DFT results

When ordered Ge0.5Si2Sn0.5C2 [P3m1, trigonal] (biaxially strained by +0.8% in the (11-20) plane) is calculated with DFT (PBE), the average volume per atom is 13.6 Å³ per atom. When GaAlN2O8 [C2] (-0.8% biaxial strain in the (001) plane) is calculated with SevenNet-0 (machine-learned potential), the average volume per atom is 11.1 Å³ per atom. We ran DFT (PBEsol) on AlIn2O6Y [R3, rhombohedral] and found that its average volume per atom is 11.8 Å³ per atom. We ran PBEsol+SOC on MoN2Ti [P-3m1, trigonal] and found that its average volume per atom is 9.6 Å³ per atom. We ran DFT (PBE) on zinc-blende ZnS (-1% [110] uniaxial strain) and found that its average volume per atom is 20.1 Å³ per atom. As measured, unstrained ZnS (F-43m) has a volume of 19.84 Å³/atom (diffraction). When AsGaIn2P2 [Imm2, orthorhombic] is calculated with r2SCAN meta-GGA, the average volume per atom is 24.7 Å³ per atom. We ran Stillinger-Weber (force field) on ZnSe [R3m] and found that its average volume per atom is 22.8 Å³ per atom. When ZnSe (F-43m) is measured, the volume is 22.55 Å³/atom (diffraction). When ordered Sn0.5Si0.5O2 [C2221, orthorhombic] is calculated with DFT (PBEsol), the average volume per atom is 16.1 Å³ per atom. When Co2Cu [P-3m1, trigonal] (biaxially strained by +1% in the (0001) plane) is calculated with MACE-MPA-0 (machine-learned potential), the average volume per atom is 11.5 Å³ per atom. We ran PET-OMat-S+D3(BJ) (machine-learned potential) on InAs (indium arsenide) (-0.75% [111] uniaxial strain) and found that its average volume per atom is 28.5 Å³ per atom. When unstrained InAs (F-43m) is measured, the volume is 27.79 Å³/atom (diffraction). We ran PET-OMat-S (machine-learned potential) on M'-LuTaO4 [P2/c] (at 5 GPa) and found that its average volume per atom is 11.6 Å³ per atom. Experiment gives LuTaO4 (P2/c) at ambient pressure a volume of 11.92 Å³/atom (diffraction). When ordered Hg0.5Zn0.5S0.5Te0.5 [Pmm2, orthorhombic] (biaxially strained by +1.6% in the (001) plane) is calculated with r2SCAN meta-GGA, the average volume per atom is 27.2 Å³ per atom. We ran MACE-MPA-0 (machine-learned potential) on alpha-gallium oxide (-0.75% [1-100] uniaxial strain) and found that its average volume per atom is 9.9 Å³ per atom. When unstrained Ga2O3 (C2/m) is measured, the volume is 10.44 Å³/atom (273 K, diffraction). We ran PBE+D3(BJ) on In2Te3 (indium(III) telluride) [Immm, orthorhombic] and found that its average volume per atom is 29.9 Å³ per atom. Measurements on In2Te3 (F-43m) find a volume of 35.18 Å³/atom (diffraction). When ordered Ga0.5Al0.5Bi [P3m1, trigonal] is calculated with PET-MAD-S 1.6 (machine-learned potential), the average volume per atom is 32.2 Å³ per atom. When SnZnO2 [Imma] is calculated with DFT-LDA, the average volume per atom is 16.1 Å³ per atom. We ran DFT (PBE) on FeGeSi [Ima2, orthorhombic] and found that its average volume per atom is 13.3 Å³ per atom. We ran PBE+U on Bi2Co2Cr2O9 [P21/c, monoclinic] and found that its average volume per atom is 14.2 Å³ per atom. We ran GFN1-xTB (tight binding) on AlB3As4 [Imm2] (remark: doubtful: it relaxed to a cell whose proportions differ from the given one's by over 8%) and found that its average volume per atom is 16.7 Å³ per atom. We ran r2SCAN meta-GGA on BaMgHfZrO6 [I-4] and found that its average volume per atom is 13.2 Å³ per atom. When Co3NiSi8 [Cmmm, orthorhombic] is calculated with GFN1-xTB (tight binding), the average volume per atom is 13.9 Å³ per atom. We ran PET-OMAD-S (machine-learned potential) on GeSiO4 [P-6m2] (at 4 GPa) and found that its average volume per atom is 18.4 Å³ per atom. We ran DFT (PBE) on ClNi2P [P-4m2, tetragonal] (biaxially strained by +0.8% in the (110) plane) and found that its average volume per atom is 16.0 Å³ per atom. When PbSe2Zn [R3m, rhombohedral] is calculated with DFT (PBEsol), the average volume per atom is 29.1 Å³ per atom. We ran MACE-MPA-0 (machine-learned potential) on ZnAl2S4 (zinc thioaluminate) [Fd-3m, cubic] and found that its average volume per atom is 18.4 Å³ per atom. As measured, ZnAl2S4 (Fd-3m) has a volume of 17.88 Å³/atom (diffraction). We ran GFN1-xTB (tight binding) on WS3 (tungsten trisulfide) [P4/ncc, tetragonal] (pressure: 3 GPa) and found that its average volume per atom is 21.0 Å³ per atom. When ordered Si1.5Ge0.5C [Imm2, orthorhombic] is calculated with MACE-MPA-0 (machine-learned potential), the average volume per atom is 13.3 Å³ per atom. When Al5As2N3 [I-4m2, tetragonal] is calculated with DFT (PBE), the average volume per atom is 14.7 Å³ per atom. When B1 lanthanum monoselenide (pressure: 1.5 GPa) is calculated with DFT (PBE), the average volume per atom is 27.9 Å³ per atom. When LaSe (Fm-3m) at ambient pressure is measured, the volume is 27.82 Å³/atom (diffraction). When Ba2O6SnTi [P4/mmm, tetragonal] (biaxially strained by -0.8% in the (001) plane) is calculated with rigid-ion Morse (force field), the average volume per atom is 13.3 Å³ per atom. When Ge3N4 (germanium nitride) [I-43d, cubic] is calculated with DFT (PBEsol), the average volume per atom is 11.3 Å³ per atom. We ran DFT (PBE) on HfSiO4 (hafnium silicate) [Cmmm, orthorhombic] (biaxially strained by +1.2% in the (001) plane) and found that its average volume per atom is 10.6 Å³ per atom. In the lab, unstrained HfSiO4 (I41/amd) shows a volume of 10.73 Å³/atom (diffraction).